Computed values

Ca₂ZnN₂ (space group I4/mmm), +2.4% [110] uniaxial strain by GW (G0W0 from PBEsol) → calculated lowest direct bandgap 1.936 eV [experiment: unstrained Ca2ZnN2 (crystalline Ca2ZnN2, I4/mmm): smallest direct gap 1.9 eV (powder)]
NaAgTaNbO₆ (space group R3) by MACE-MPA-0 (machine-learned potential) (remark: without LO-TO splitting) → ω_max(Γ) 746 cm-1
WMoS₂Se₂ (space group Pm) by GFN1-xTB (tight binding) → hole conductivity effective mass (directional harmonic mean) 0.844 m_0
WSeTe (space group Amm2) by PET-OMAD-S (machine-learned potential) (remark: doubtful: it includes the strain energy of another functional's geometry) → relative energy vs. Pnnm ordering 19.18 meV atom⁻¹
Sn₂SiGe₇C₁₀ (space group C2) by GGA-PBE → atomic volume 12.9 Å³/atom
In₂Ga₃AlN₆ (space group Cm), biaxial ε_∥ = +1.5%, (001) plane by LDA → hole conductivity effective mass (directional harmonic mean) 0.348 m_0
Ga₃Al₂As₄Sb (space group R3m) by GGA-PBE → unit-cell edge length a 4.125 Å, lattice constant c 50.60 Å, density 4.573 g/cc, average distance from each atom to its closest neighbor 2.502 Å
MnCu7As4 (space group Amm2) by GGA-PBE → heat of formation -0.01 eV atom⁻¹